DFT (r2SCAN) gives ZrPdSb (Pnma) a volume per atom of 19.7 A^3/atom. As measured, it has a volume of 19.17 Å³/atom (diffraction).
G0W0@r2SCAN, before the exciton gives Sr$_{14}$(O$_{2}$)$_{15}$ (P$\bar{1}$, #2) a calculated G₀W₀ quasiparticle gap (excitonic effects neglected) of 2.26 eV.
r2SCAN+U predicts that the cesium iron oxide Cs$_{3}$FeO$_{4}$ (Cmm2, #35) has a volume per atom of 46.2 A^3/atom.
DFT (PBE) gives delta-Ni2Al3 (P-3m1) a formation energy of -0.61 eV per atom. In the lab, Ni2Al3 (P-3m1) shows a formation enthalpy of -283 kJ/mol (δ, 298 K).
r2SCAN+U gives the copper iron fluoride Cu$_{2}$FeF$_{9}$ (P$\bar{3}$m1, #164) a density of 3.67 g/cm3 and a decomposition energy (negative if stable) of 26 meV atom⁻¹.
r2SCAN+rVV10 predicts that MgBrF (Cm, #8) has a volume per atom of 19.8 A^3/atom.
r2SCAN+rVV10 predicts that the potassium lutetium chloride KLuCl$_{4}$ (P2/c, #13) has a formation energy of -2.52 eV per atom.
DFT (r2SCAN) predicts that the europium lutetium nitride EuLuN$_{2}$ (P4/mmm, #123) has a volume per atom of 14.6 A^3/atom.